First-principles data

Formula, Space group, System, Theory, Remark, Result, lab value
platinum oxide (PtO2), No. 186, -1% uniaxial strain along [1-100], HSE06@PBE, -, theoretical band gap 2.85 eV, "PtO2 (P-3m1): band gap = 1.8 eV (nanostructure, quoted from Jin et al.)"
B2 NiAl, -, -, DFT (PBEsol), -, volume 11.8 Å³/atom, volume = 11.96 Å³/atom (diffraction)
SrBiO2I, No. 63, "+1% biaxial strain in the (010) plane, other dimensions held", DFT (PBEsol), -, static k value 14.6, -
aluminum nitride (AlN), No. 194, -, DFT (LDA), -, "orientationally averaged electronic relative permittivity εr,∞ 5.187", AlN (P63mc): electronic permittivity = 4.6
Cd-Zn-Bi compound CdZnBi4, No. 22, -, PET-OMat-S (machine-learned potential), without LO-TO splitting, highest phonon wavenumber at q = 0 (without LO–TO splitting) 127 1/cm, -
TiCu, P-6m2, at 7.5 GPa, DFT (LDA), -, electronic density of states near the Fermi level (within about 0.2 eV) 0.913 states/eV per atom; average band velocity magnitude at EF 3.277 10⁵ m/s, -
L12 Pd3Fe, -, -, rSCAN, -, theoretical band gap 0.00 eV, "band gap = 0 eV (a metal, no gap)"
Ti8CN3, No. 10, +1.5% uniaxial strain along [010], PET-MAD-S 1.6 (machine-learned potential), -, elastic strain energy 2.914 meV atom⁻¹; uniaxial tensile stress (negative in compression) 4.894 GPa, -
lutetium scandium chloride (LuScCl6), No. 146, -, PBE+D3(BJ), -, volumetric mass density 3.346 g/cm3; average nearest-neighbour interatomic distance 2.505 Å; lattice constant a 6.491 Å; c-axis lattice parameter 17.65 Å; average of the 6 shortest interatomic distances from the Lu site 2.588 Å, -
Au2BrI, No. 160, -, PET-OMat-S (machine-learned potential), -, lowest zone-centre optic mode frequency (negative when imaginary) -38.24 1/cm, -
Ba3HfZr2O9, P4/mmm, -, vdW-DF, -, theoretical band gap 3.27 eV, -
indium gallium oxide (InGaO3), No. 12, -, HSE06@PBE, -, theoretical band gap 3.03 eV, "band gap = 3.3 eV (β-Ga2O3 type, approximate)"
Pb3ZrTi2O9, Pmm2, +2% biaxial strain in the (001) plane, DFT (r2SCAN), -, d_max from O to its first coordination shell 2.161 Å, -
cesium sulfide (Cs2S3), No. 36, -, r²SCAN+rVV10, -, theoretical Eg (direct) 1.698 eV, -
potassium gold oxide (KAuO2), No. 63, +2% uniaxial strain along [001], PBE+D3, doubtful, harmonic average of the effective mass of holes over crystal directions 2.197 mₑ, -
strontium lead zirconium oxide (SrPbZr2O6), No. 25, +1.5% uniaxial strain along [010], SevenNet-l3i5 (machine-learned potential), -, elastic strain energy 1.955 meV atom⁻¹; uniaxial tensile stress (negative in compression) 2.749 GPa, -
calcium iron niobium oxide (Ca2FeNbO6), No. 123, -, DFT (PBE), -, E_f -2.48 eV per atom, -
Mg2PbGeO4, No. 8, -, rev-vdW-DF2, -, E_f -1.97 eV per atom, -
zinc selenide (ZnSe), -, -3% biaxial strain in the (001) plane, DFT (PBEsol), -, volume 21.7 Å³/atom, unstrained ZnSe (F-43m): volume = 22.76 Å³/atom (diffraction)
Hf3NbO8, Pm-3m, -, LDA (VWN), "doubtful: the average over energy may be far from the value at the Fermi level itself, and can even change the other way", electronic density of states near the Fermi level (within about 0.4 eV) 0.326 states/eV per atom, -
zirconium palladium silicide (ZrPdSi2), No. 26, -, DFT (PBEsol), -, E_f -0.61 eV per atom, -
Sc3AlN4, P-43m, +1.5% uniaxial strain along [110], DFT (r2SCAN), -, volumetric mass density 3.348 g/cm3; average nearest-neighbour interatomic distance 2.003 Å; distance from scandium to the closest atom in its first coordination shell 2.098 Å; d_max from Sc to its first coordination shell 2.112 Å; strain averaged over the two transverse directions -0.535 %, -
titanium oxide (TiO2), No. 227, -2.25% biaxial strain in the (110) plane, RPBE, -, volume 24.8 Å³/atom, unstrained TiO2 (P42/mnm): volume = 10.38 Å³/atom (diffraction)
B1 HfN, -, -, DFT (PBEsol), doubtful, volume 11.3 Å³/atom, volume = 11.53 Å³/atom (diffraction)
Gd-Au-Al compound GdAu3Al7, No. 167, -, DFT (PBE), -, net magnetic moment μ 0.64 μB/atom, -
InGaPAs, No. 160, -, GFN1-xTB (tight binding), -, volume 24.4 Å³/atom, -
Ti-Ta-Co compound TiTa3Co8, No. 156, +0.75% uniaxial strain along [0001], EAM (force field), -, volume 13.1 Å³/atom, -
potassium manganese zirconium fluoride (KMnZr2F11), No. 2, -, PBE+U, -, lattice constant a 5.848 Å; length of lattice vector b 5.915 Å; c-axis lattice parameter 7.868 Å, -
h-MgO, No. 194, -0.8% biaxial strain in the (11-20) plane, PET-OMat-S (machine-learned potential), -, "elastic strain energy 0.823 meV atom⁻¹; average in-plane normal stress (+ tensile, − compressive) -1.452 GPa", -
ZrSi7C8, No. 160, -, SevenNet-l3i5 (machine-learned potential), -, bulk modulus B 186 GPa, -
Ge2ZrHfO6, Amm2, -, MACE-MPA-0 (machine-learned potential), -, E_f -2.50 eV per atom, -
lanthanum niobium oxide (LaNbO4), No. 115, -, MS2, doubtful: it includes the strain energy of another functional's geometry, E_f -2.87 eV per atom, -